In2Ga2SSe3 (R3m), +1.6% biaxial strain in the (0001) plane by PBE+D3(BJ) -> average volume per atom 26.5 Å^3/atom
ordered Cd₀.₅Zn₀.₅S (P-4m2, tetragonal), under 1.5 GPa pressure by Stillinger-Weber (force field) -> average volume per atom 21.7 Å^3/atom
K₂Au₃ (Immm, orthorhombic), (001)-plane biaxial strain: +1.2% by PET-MAD-S 1.6 (machine-learned potential) -> average volume per atom 27.7 Å^3/atom [measured: unstrained K2Au3 (Immm): volume 27.04 Å³/atom (diffraction)]
NaNO₂ (Imm2, orthorhombic) by CHGNet 0.3.0 (machine-learned potential) (remark: doubtful: it relaxed to a cell whose proportions differ from the given one's by over 8%) -> average volume per atom 14.0 Å^3/atom [measured: volume 13.00 Å³/atom (30 K, diffraction)]
LaCrO₂S (P4/mmm, tetragonal) by PET-OMat-S (machine-learned potential) (remark: not the ground state) -> average volume per atom 15.1 Å^3/atom
ZrSi6C5Ge2 (R3m) by DFT (PBEsol) -> average volume per atom 13.6 Å^3/atom
TaSi₃C₄ (P3m1, trigonal) by GFN1-xTB (tight binding) -> average volume per atom 11.9 Å^3/atom
ordered MoS₁.₅Se₀.₅ (P-3m1, trigonal), (0001)-plane biaxial strain: +1% by DFT-LDA -> average volume per atom 17.9 Å^3/atom
Hf3GeO8 (Pmm2), at 6 GPa by PET-OMAD-S+D3(BJ) (machine-learned potential) -> average volume per atom 10.3 Å^3/atom
MnP-type WP (Pnma, orthorhombic), (001)-plane biaxial strain: +2.25% by DFT (PBE) -> average volume per atom 15.1 Å^3/atom [measured: unstrained WP (Pnma): volume 14.39 Å³/atom (diffraction)]
Mg₄P₂Se (P4/mmm, tetragonal) by DFT (PBEsol) -> average volume per atom 21.2 Å^3/atom
Sn3Ge3As8 (R3), -3% uniaxial strain along [0001] by DFT (PBE) -> average volume per atom 25.8 Å^3/atom
InGa₂As₃ (Imm2, orthorhombic), under 1.5 GPa pressure by DFT (PBEsol) -> average volume per atom 23.8 Å^3/atom
CdMg3Se4 (Amm2) by PBEsol+D3 -> average volume per atom 27.3 Å^3/atom
InScN2 (P3m1) by DFT-LDA -> average volume per atom 14.5 Å^3/atom
wurtzite CdS, (0001)-plane biaxial strain: +1% by MACE-MPA-0 (machine-learned potential) -> average volume per atom 26.6 Å^3/atom [measured: unstrained CdS (P63mc): volume 25.12 Å³/atom (diffraction)]
SnSi7Ge8 (P-4m2), at 6 GPa by DFT (PBE) -> average volume per atom 21.4 Å^3/atom
W4Cr (R-3m), -2% biaxial strain in the (11-20) plane by PET-OMat-S (machine-learned potential) -> average volume per atom 15.0 Å^3/atom
Mg₃Y₂As₄ (P-43m, cubic), (001)-plane biaxial strain: +1.5% by DFT-LDA -> average volume per atom 28.3 Å^3/atom
ordered Ga₀.₅Al₀.₅N (P3m1, trigonal), P3m1 ordering, 12% unlike pairs by PET-OMAD-S (machine-learned potential) -> average volume per atom 10.9 Å^3/atom
MoC (P6₃/mmc, hexagonal) by DFT (PBEsol) -> average volume per atom 10.3 Å^3/atom
w-BN (P63mc), +1.6% biaxial strain in the (11-20) plane by DFT (PBEsol) -> average volume per atom 6.1 Å^3/atom [measured: unstrained BN (F-43m): volume 5.91 Å³/atom (diffraction)]
ordered GeSe₀.₇₅Te₀.₂₅ (Pm, monoclinic), (001)-plane biaxial strain: -3% by vdW-DF-cx -> average volume per atom 23.6 Å^3/atom
ordered Mg₀.₅Zn₀.₅O (P-4m2, tetragonal), (001)-plane biaxial strain: -0.75% by PET-OMat-S (machine-learned potential) -> average volume per atom 12.3 Å^3/atom
GaY₂As₃ (Cmcm, orthorhombic), under 6 GPa pressure by MACE-MPA-0 (machine-learned potential) -> average volume per atom 25.4 Å^3/atom
Pd (I4/mmm, tetragonal) by EAM (force field) (remark: doubtful: it relaxed to a cell whose proportions differ from the given one's by over 8%) -> average volume per atom 14.7 Å^3/atom [measured: Pd (Fm-3m): volume 14.71 Å³/atom (diffraction)]
L12 Au₃Ni, under 6 GPa pressure by DFT (PBE) -> average volume per atom 15.6 Å^3/atom
Fe₂Co₃Pt (Cmmm, orthorhombic), under uniaxial strain of -1% in the [001] direction by EAM (force field) -> average volume per atom 11.4 Å^3/atom
Sc₃Co₂PtSn₃ (P-62m, hexagonal) by DFT (PBE) -> average volume per atom 18.5 Å^3/atom
WO₃ (P1, triclinic), (001)-plane biaxial strain: -0.75% by DFT (PBE) -> average volume per atom 16.3 Å^3/atom [measured: unstrained WO3 (P21/c): volume 13.22 Å³/atom (diffraction)]
Se2SiO6 (P21/c) by SevenNet-l3i5 (machine-learned potential) -> average volume per atom 13.8 Å^3/atom
Lu₄Bi₃P (Pm-3m, cubic) by DFT (PBE) (remark: doubtful) -> average volume per atom 28.0 Å^3/atom